Computed values

NiCuSb2 in P-3m1, (11-20) plane strained biaxially by -2% / DFT (PBEsol) (remark: without LO-TO splitting) / highest-frequency Γ mode without LO–TO splitting 267 cm-1
CuNi3Al4 in Cmmm / PBEsol+DMFT / calculated E_gap 0.00 eV
SrPtSn2Si in I4mm / HSE12s / lowest ω_opt(Γ) (< 0 if imaginary) 87.15 cm-1
ordered K1.5Na0.5Se2O5 in Pm / r2SCAN meta-GGA (remark: doubtful) / electron effective mass 2.89 m_e
Mn5Al3 in Im-3m / DFT (PBEsol) / density of electronic states g(E) within roughly 0.2 eV on either side of the Fermi level 1.013 states/eV per atom / near-EF spin polarization -6.12 % / isotropic shear modulus μ (Hill approximation) 74.39 GPa / aggregate Young's modulus Y (VRH) 195.9 GPa / elastic stiffness coefficient c11 213.3 GPa / elastic stiffness coefficient c12 160.6 GPa
YGaF6 in Fm-3m / r2SCAN meta-GGA / cell volume per atom 16.7 Å^3/atom
CaGa2Se4 (calcium selenogallate) in I422 / r2SCAN meta-GGA / directional harmonic mean hole mass ⟨1/mh*⟩⁻¹ 0.642 m_e
wurtzite InP in P63mc, -4.5% biaxial strain in the (10-10) plane / PET-OMAD-S (machine-learned potential) / cell volume per atom 24.1 Å^3/atom; vs measured: unstrained InP (F-43m): volume 25.03 Å³/atom (diffraction)
TiRhCuSn in F-43m / HSE06 hybrid DFT / lowest ω_opt(Γ) (< 0 if imaginary) 114.2 cm-1
Mg3Hf2TiIr3Ga3 in Imm2 / HSE06 hybrid DFT / calculated E_gap 1.52 eV
HfAuGa in F-43m, (001) plane strained biaxially by +1% / r2SCAN meta-GGA / cell volume per atom 20.1 Å^3/atom
SrAgIn2 in R3m / r2SCAN+SOC / cell volume per atom 28.7 Å^3/atom
SiO2 in Ima2 / HSE06 hybrid DFT / calculated smallest direct gap 7.646 eV; vs measured: SiO2 (P42/mnm): optical gap 8.75 eV (single crystal, 290 K, optical absorption threshold)
Na2HgBr3Cl in Amm2 / DFT (PBEsol) / isotropic shear modulus μ (Hill approximation) 7.97 GPa / aggregate Young's modulus Y (VRH) 20.28 GPa / highest Γ-point phonon frequency of the simulation cell 197.7 cm-1 / E_mix (ref. Na2HgBr4 and Na2HgCl4, both Cmmm) 5.099 meV atom⁻¹ / polycrystalline Poisson's ratio ν (Hill average) 0.272 / polycrystalline longitudinal elastic wave velocity vl 2.418 km s⁻¹
Ti3Ru in Immm / SCAN / density of electronic states g(E) within roughly 0.2 eV on either side of the Fermi level 1.019 states/eV per atom / average band velocity magnitude at EF 2.754 10⁵ m/s
AlIn3Si2S2 in C2 / DFT (PBEsol) / bulk elastic modulus 56 GPa
PNO in P-4 / AM05 / calculated E_gap 4.56 eV
luzonite-type In0.25Ga0.75P / SG4 / calculated E_gap 1.22 eV
LaCu2HgSi in I4mm / HSE06 hybrid DFT / formation energy per atom -0.42 eV per atom
ordered Sc2Hf0.5Zr0.5N2 in C2/m / TPSS / density of electronic states g(E) within roughly 0.4 eV on either side of the Fermi level 0.471 states/eV per atom
Pd2CuAl3 in P-3m1 / DFT-LDA / cell volume per atom 13.4 Å^3/atom
Sc2TiN in Immm / r2SCAN meta-GGA (remark: without LO-TO splitting) / highest-frequency Γ mode without LO–TO splitting 547 cm-1
LiAg4Br5 in I4/m / SevenNet-l3i5 (machine-learned potential) / isotropic shear modulus μ (Hill approximation) 7.63 GPa / aggregate Young's modulus Y (VRH) 21.44 GPa / elastic stiffness coefficient c11 43.08 GPa / elastic stiffness coefficient c12 30.32 GPa / elastic stiffness coefficient c13 35.17 GPa / elastic stiffness coefficient c33 51.62 GPa
HgAlAsSe in R3m / r2SCAN meta-GGA / formation energy per atom -0.46 eV per atom
FeO4 in I-42m, P = 6 GPa / DFT-LDA / lowest ω_opt(Γ) (< 0 if imaginary) 122.1 cm-1
LiLaTe2 in P3m1 / r2SCAN meta-GGA / electron effective mass 0.88 m_e
Ge3Si2C in P3m1, (10-10) plane strained biaxially by +1% / HISS / strain energy per atom 2.754 meV atom⁻¹ / mean in-plane normal stress in the tension-positive convention 2.439 GPa
In2CdF4 in I4/mmm / DFT-LDA / lowest ω_opt(Γ) (< 0 if imaginary) 63.94 cm-1
MgTiAuCu in F-43m, fixed MgTiAuAg cell / r2SCAN meta-GGA / density of electronic states g(E) within roughly 0.2 eV on either side of the Fermi level 0.600 states/eV per atom / average band velocity magnitude at EF 3.806 10⁵ m/s / Drude ħω_p (rms average over x, y and z) 3.693 eV / (ρλ)_avg over directions 15.22 10⁻¹⁶ Ω m²
LiBSe2 in I-42d / r2SCAN+D3(BJ) (remark: without LO-TO splitting) / highest-frequency Γ mode without LO–TO splitting 615 cm-1
BaZnO2 (barium zincate) in Cmcm / r2SCAN+D4 (remark: doubtful: it includes the strain energy of another functional's geometry) / formation energy per atom -2.29 eV per atom
GdHBr2 in P63/mmc / HSE06+D3(BJ) / bulk elastic modulus 34 GPa